Computed values

* Ag₃TaSe₄ [P4̄3m]: optB88-vdW volume per atom 30.9 Å^3/atom
* AsSeBr [P21/m]: HSE06+D3 volume per atom 27.1 Å^3/atom
* In₂Al₂P₃Sb [Cm]: PBEsol volume per atom 24.7 Å^3/atom
* GaAl₃N₃As [P3m1], biaxially strained by -1.6% in the (0001) plane: PET-OMAD-S (machine-learned potential) volume per atom 12.9 Å^3/atom
* Ba₃Ca₃Bi₂SbH₃ [R32]: HSE06 volume per atom 29.2 Å^3/atom
* Sc₂Al₃Ge [R3̄m]: PBEsol volume per atom 17.4 Å^3/atom
* face-centered cubic palladium: LDA volume per atom 14.2 Å^3/atom [experiment: volume = 14.75 Å³/atom (diffraction)]
* magnesium germanide [P4/nmm]: r2SCAN volume per atom 20.3 Å^3/atom
* BaAu₂GaGe [I4̄m2], biaxially strained by -0.75% in the (110) plane: rev-vdW-DF2 volume per atom 23.5 Å^3/atom
* cubic SRO: TM volume per atom 12.4 Å^3/atom [experiment: SrRuO3 (Pnma): volume = 12.08 Å³/atom (diffraction)]
* LiVF₆ [C2/m]: PET-OMAD-S (machine-learned potential) volume per atom 13.3 Å^3/atom
* TeSbBr [P3m1]: rev-vdW-DF2 volume per atom 33.0 Å^3/atom
* Sn₃S₄Se₂ [C2/m], -4.5% uniaxial strain parallel to [010]: r2SCAN+D3(BJ) volume per atom 23.7 Å^3/atom
* Ta₂Pb [I4/mmm], biaxially strained by -3.6% in the (110) plane: r2SCAN volume per atom 18.8 Å^3/atom
* Sc6ZnHg2Al3 [Cmmm]: r2SCAN volume per atom 19.9 Å^3/atom
* Hf₂ZrTi₃N₆ [C2/m]: PBEsol volume per atom 10.5 Å^3/atom